Computed values

When the (010) surface of Sr7Sn3O2 in Cmmm is calculated with DFT (r2SCAN) (remark: on (010), N next to Sr, H to Sn and Sr), the barrier to splitting adsorbed NH3 in r2SCAN is 1.35 eV, the barrier to splitting gaseous NH3 in r2SCAN is 0.64 eV and the transition-state energy for splitting NH3 in r2SCAN is 0.638 eV. We ran DFT (r2SCAN) on triclinic Ca<sub>4</sub>TiN<sub>4</sub> in P-1, No. 2 and found that its formation energy is -1.36 eV per atom. We ran DFT (r2SCAN) on a C<sub>i</sub> center in tetragonal Ti<sub>5</sub>Si<sub>2</sub>Sb in I4/mcm, No. 140 and found that its binding energy of one added C atom is 0.37 eV, its volume that one added C atom takes up is 5.4 Å³ and its change of the cell's net moment with one C atom added is 0.00 μB. When a (310)-oriented tetragonal SnBi surface in I-4m2, No. 119 is calculated with RPBE, the surface energy is 0.22 J/m². When a (11-24)-oriented B82-Zr<sub>2</sub>Al surface in P6<sub>3</sub>/mmc, No. 194 is calculated with DFT (r2SCAN), the surface energy is 1.90 J/m². When a (21-30)-oriented hexagonal Ho<sub>5</sub>Tl<sub>4</sub> surface in P6<sub>3</sub>/mcm, No. 193 is calculated with DFT (r2SCAN), the surface energy is 1.12 J/m². We ran DFT (r2SCAN) on hexagonal SrMo<sub>6</sub>Te<sub>6</sub> in P-6, No. 174 and found that its density is 6.75 g/cm³, its energy above competing phases is -31 meV/atom and its cohesive energy is 4.33 eV/atom. When half-Heusler TiNiSn is calculated with a search for surface states (r2SCAN), the calculated reach of empty surface states into the gap is 0.06 eV, the calculated reach of filled surface states into the gap is 0.02 eV and the calculated part of the gap that surface states fill is 0.08 eV. We ran DFT (r2SCAN) on a (010)-oriented monoclinic Cs<sub>8</sub>Hg<sub>7</sub>CrH<sub>8</sub>F<sub>48</sub> surface in Cm, No. 8 and found that its surface energy is 0.16 J/m². We ran r2SCAN+D4 on orthorhombic S<sub>8</sub>O in Pca2<sub>1</sub>, No. 29 and found that its net magnetic moment is 0.00 μB per atom. When a (131)-oriented orthorhombic TiNbB<sub>3</sub> surface in Cmcm, No. 63 is calculated with DFT (r2SCAN), the work function is 4.32 eV. We ran HSEsol on orthorhombic Ti<sub>3</sub>GeO<sub>8</sub> in Immm, No. 71 and found that its calculated band gap is 3.10 eV. We ran rev-vdW-DF2 on monoclinic SbTe<sub>2</sub> in C2/m, No. 12 and found that its formation energy is -0.05 eV per atom. When ferroelectric LiTaO<sub>3</sub> is calculated with r2SCAN+rVV10, the shear modulus is 95 GPa and the Young's modulus is 233 GPa. Experimentally, it has a shear modulus of 92.02 GPa (trigonal, 298 K, Hill average of single-crystal elastic constants) and a Young's modulus of 200 GPa (approximate value). When CuNbS2 in P63/mmc is calculated with DFT (r2SCAN), the volume is 18.0 Å³ per atom. We ran DFT (r2SCAN) on W4Mo5 in I4/mmm and found that its formation energy is 0.00 eV per atom. When an Al<sub>i</sub> center in monoclinic Mg<sub>3</sub>Te<sub>2</sub>Se in Cc, No. 9 is calculated with the study of a defect (r2SCAN+rVV10, against HSE06's band edges), the defect's formation energy in mid-gap, under the growth that favours it is 2.30 eV and the interstitial's formation energy in mid-gap, from its element is 2.30 eV. We ran r2SCAN+DMFT at 600 K with a fixed double counting, paramagnetic on Fe4Co in I4/mmm (double counting: fixed, kelvin: 600) and found that its paramagnet's gap by DMFT is 0.0 eV, its paramagnet's largest lasting local moment along one axis by DMFT is 2.09 μB and its largest instantaneous local moment along one axis by DMFT is 2.49 μB. We ran DFT (r2SCAN) on HfTi2N3 in Immm and found that its elongation of the equilibrium shape is 1, its flatness of the equilibrium shape is 1, its share of the equilibrium shape on its main form of face is 66 %, its mean surface energy of the equilibrium shape is 1.54 J/m², its formation energy of a 5 nm particle is -1.755 eV per atom and its sphericity of the equilibrium shape is 0.81. We ran r2SCAN, with faces that a learned potential relaxed and DFT didn't on orthorhombic ScCrO<sub>3</sub> in Pnma, No. 62 and found that its formation energy of a 5 nm particle, from slabs that a learned potential relaxed and DFT didn't is -2.971 eV per atom. When orthorhombic perovskite NaSbO<sub>3</sub> is calculated with hybrid DFT (HSE06), the volume is 11.3 Å³ per atom. When it is measured, the volume is 11.21 Å³/atom (diffraction). When monoclinic ordered AgTe<sub>1.5</sub>S<sub>0.5</sub> in Cc, No. 9 is calculated with hybrid DFT (HSE06), the formation energy is -0.06 eV per atom. We ran DFT (r2SCAN) on triclinic Na<sub>5</sub>P<sub>3</sub>O<sub>10</sub>·6H<sub>2</sub>O in P-1, No. 2 and found that its formation energy is -1.73 eV per atom. Measurements on Na5P3O10·6H2O (P-1) find a formation enthalpy of -6194.8 kJ/mol for Na5P3O10(H2O)6 (298.15 K). When monoclinic Gd<sub>7</sub>YGa<sub>8</sub>O<sub>24</sub> in Cm, No. 8 is calculated with hybrid DFT (HSE06), the calculated band gap is 5.72 eV.